Compound	Symmetry	Case	Method	Remark	Result	experimental value
cubic cadmium telluride	-	-	LDA	-	conduction-band effective mass 0.05 mₑ	electron mass 0.096 m_e
LuInV2O8	#119	-	PBEsol+U	-	V/N 12.6 Å³/atom	-
Sc6Al2CN	#225	uniaxially strained by -2.4% along [111]	MS1	-	V/N 17.7 Å³/atom	-
β-TiCu3	-	-3% uniaxial deformation along [010], cell otherwise fixed	EAM (force field)	-	E(ε) − E(0) 3.917 meV/atom; longitudinal stress in uniaxial tension (+) or compression (−) -3.434 GPa	-
Na3AuO	#221	biaxial ε_∥ = +3%, (001) plane	SCAN	-	theoretical minimum vertical band gap 1.313 eV	-
MgNi3Ag2	P-3m1	-	RPA@r²SCAN	-	ΔE_f 0.12 eV per atom	-
YZrSnC	#186	-	MACE-MPA-0 (machine-learned potential)	-	B_0 81 GPa	-
CoIrGe2	#31	uniaxially strained by +2% along [010]	r²SCAN+SOC	-	D(E) averaged from about 0.2 eV below to about 0.2 eV above E_F 0.689 states/eV per atom	-
WMoGe4	#123	-	r²SCAN	-	unit cell dimension a 3.322 Å; length of lattice vector c 8.182 Å; theoretical density 10.49 g/cm3; avg. NN distance r_NN 2.665 Å; mean bond length at the Ge site for 10-fold coordination 2.723 Å	-
CMo2	#164	(10-10)-plane biaxial strain: +1.5%, cell clamped out of plane	HSE06	-	D(E) averaged from about 0.2 eV below to about 0.2 eV above E_F 0.401 states/eV per atom; mean carrier speed at the Fermi energy 7.416 10⁵ m/s; E(ε) − E(0) 12.39 meV/atom; ⟨σ_∥⟩ (tension positive) 10.32 GPa	-
LaAgCuGa3	P-6m2	-	PBEsol	-	ρ × λ parallel to the c axis 15.40 10⁻¹⁶ Ω m²	-
ScMo2Si2	P4/mbm	-	HSE06	-	D(E) averaged from about 0.2 eV below to about 0.2 eV above E_F 0.525 states/eV per atom	-
Cd3SnS4	I-42m	-	PET-OMat-S (machine-learned potential)	-	V/N 28.1 Å³/atom	-
hafnium diantimonide	#129	-	r²SCAN	-	unit cell dimension a 4.119 Å; length of lattice vector c 8.567 Å; theoretical density 9.645 g/cm3; avg. NN distance r_NN 2.969 Å; smallest first-neighbour distance of hafnium 2.997 Å; d_max from Hf to its first coordination shell 3.083 Å	-
SnPb2SiO8	#12	-	PET-OMat-S (machine-learned potential)	-	shear modulus (VRH average) 76.48 GPa; Hill Young's modulus E_H 196.1 GPa; Voigt-Reuss-Hill Poisson ratio ν_VRH 0.282; polycrystalline longitudinal elastic wave velocity v_l 5.707 km s⁻¹; S-wave velocity of the polycrystalline material 3.145 km s⁻¹; Debye temperature Θ_D from the average sound velocity 451.6 K	-
Hf4Al2CB	#164	-	WC	-	D(E) averaged from about 0.2 eV below to about 0.2 eV above E_F 0.485 states/eV per atom	-
Au3Ga	#221	-	r²SCAN	-	unit cell dimension a 4.092 Å; theoretical density 16.01 g/cm3; avg. NN distance r_NN 2.893 Å; mean bond length at the Au site for 12-fold coordination 2.893 Å	-
KIrS2	#164	-	LDA	-	shear modulus (VRH average) 46.44 GPa; Hill Young's modulus E_H 118.8 GPa; elastic stiffness coefficient c11 178.2 GPa; elastic stiffness coefficient c12 69.52 GPa; elastic stiffness coefficient c13 49.07 GPa	-
WRh2Cu	#69	-	HSE06	-	V/N 13.5 Å³/atom	-
Co3AlGa2	P-3m1	-	PBEsol	-	V/N 11.4 Å³/atom	-
Sc3Rb2CuO6	#12	-	SevenNet-l3i5 (machine-learned potential)	-	ΔE_f -2.43 eV per atom	-
Ba2ScFeO6	#225	-	HSE06	not the ground state	min. optical phonon freq. at Γ (imag. as negative) 132.5 cm^-1	-
ZrTi	#164	superlattice, 4/4 stacking	PBEsol+DMFT	-	largest local d moment surviving at long times in the paramagnet 0.147 μ_B; largest instantaneous d-shell moment m_inst 1.671 μ_B; mass enhancement factor 1.107	-
RuPdZnGa	F-43m	-	PBEsol+SOC	-	D(E) averaged from about 0.2 eV below to about 0.2 eV above E_F 0.350 states/eV per atom; mean carrier speed at the Fermi energy 6.100 10⁵ m/s	-
CaPd2Sn	R-3m	+4.5% uniaxial strain along [1-100], other dimensions held	HSE06	-	theoretical band gap 0.00 eV	-
Fr2Mn2Br5Cl	#38	-	HSE06	not the ground state	V/N 34.9 Å³/atom	-
BaSrGa2	P4/mmm	-	r²SCAN	-	D(E) averaged from about 0.2 eV below to about 0.2 eV above E_F 0.552 states/eV per atom; mean carrier speed at the Fermi energy 5.961 10⁵ m/s; unscreened plasma energy averaged over polarisation directions 4.581 eV; basal-plane Drude plasma energy ħω_p 5.165 eV; c-axis unscreened plasma energy 3.097 eV; ρ_0λ averaged over transport directions 16.82 10⁻¹⁶ Ω m²	-
Na4OBr2	#139	-	HSE06	-	theoretical band gap 3.41 eV	-
Co7Ag	Fm-3m	-	LDA	-	ΔE_f 0.24 eV per atom	-
CaNi2Ge2	#139	-	WC	doubtful: it includes the strain energy of another functional's geometry	ΔE_f -0.59 eV per atom	-
AuC4N3	#46	-	PET-OMAD-S+D3(BJ) (machine-learned potential)	doubtful: it relaxed to a cell whose proportions differ from the given one's by over 8%	ΔE_f 0.59 eV per atom	-
MgZrCuZn	#216	-	HISS	-	V/N 16.9 Å³/atom	-